Computed values

Q: What does HSE03 give for AgBi₃S₆ (space group #2)?
A: The V/N is 24.8 Å^3/atom.

When SrMg4 (P63/mmc) is measured, the volume is 30.15 Å³/atom (diffraction).
Q: What does r²SCAN give for SrMg4 (space group Fmmm)?
A: The V/N is 29.9 Å^3/atom.

Q: What does r²SCAN give for MgCd₃OTe₃ (space group #6)?
A: The V/N is 28.8 Å^3/atom.

Task: estimate the Stillinger-Weber (force field) result for ZnCdHgSe₂Te (space group #8).
Answer: V/N 27.7 Å^3/atom

Q: What does OFR2 give for CrMn₂Ru (space group #225) (remark: doubtful)?
A: The V/N is 12.9 Å^3/atom.

As measured, BiO2 (C2/c) has a volume of 13.98 Å³/atom (diffraction).
Task: estimate the PET-OMat-S (machine-learned potential) result for BiO2 (space group C2/c).
Answer: V/N 14.9 Å^3/atom

Task: estimate the r²SCAN result for BaCdF₄ (space group #36).
Answer: V/N 17.1 Å^3/atom

Task: estimate the r²SCAN result for In3P2As (space group Pmn21).
Answer: V/N 26.6 Å^3/atom

Task: estimate the HISS result for Cu₅In (space group #189).
Answer: V/N 13.4 Å^3/atom

Q: What does optB88-vdW give for WZrGe2 (space group P-6m2)?
A: The V/N is 18.0 Å^3/atom.

Task: estimate the optB88-vdW result for Sr4S3Se (space group P4/mmm) (at 0.5 GPa).
Answer: V/N 28.3 Å^3/atom

Q: What does PBEsol give for CsRb3H4Se4 (space group P1)?
A: The V/N is 29.3 Å^3/atom.

Q: What does r²SCAN give for Ca2MgS3 (space group P-3m1)?
A: The V/N is 21.2 Å^3/atom.

As measured, V3Ir (Pm-3n) has a volume of 13.70 Å³/atom (diffraction).
Task: estimate the LDA result for V3Ir (space group Fm-3m).
Answer: V/N 12.8 Å^3/atom

Task: estimate the HSE06 result for CaBi2HfO6 (space group R3).
Answer: V/N 15.3 Å^3/atom

Task: estimate the HSE06 result for LaAuN (space group #129).
Answer: V/N 18.3 Å^3/atom

Q: What does r²SCAN give for Cu3AlS4 (space group I-42m) (+0.75% uniaxial strain along [001])?
A: The V/N is 17.9 Å^3/atom.

Task: estimate the mBEEF result for ScB₃N₄ (space group #115).
Answer: V/N 7.6 Å^3/atom

Task: estimate the HSE06 result for Y₆Ge₂TeSe₃ (space group #5).
Answer: V/N 25.3 Å^3/atom

Q: What does PET-OMat-S+D3(BJ) (machine-learned potential) give for Sc₂SSe₂ (space group #71) (+1.5% biaxial strain in the (001) plane)?
A: The V/N is 22.7 Å^3/atom.

Measurements on unstrained ZnO (P63mc) find a volume of 11.90 Å³/atom (293 K, diffraction).
Task: estimate the r²SCAN result for ZnO (space group #108) (-3% biaxial strain in the (110) plane).
Answer: V/N 12.9 Å^3/atom

Task: estimate the PET-OMAD-S (machine-learned potential) result for CuTi₂Sb₂P (space group #8) (remark: doubtful: it relaxed to a cell whose proportions differ from the given one's by over 8%).
Answer: V/N 17.8 Å^3/atom

Task: estimate the PET-OMat-S (machine-learned potential) result for Nb₅Ru (space group #123) (+0.8% uniaxial strain along [100]).
Answer: V/N 17.6 Å^3/atom

Q: What does HSE06 give for CaCoRuGe₂ (space group #119)?
A: The V/N is 17.0 Å^3/atom.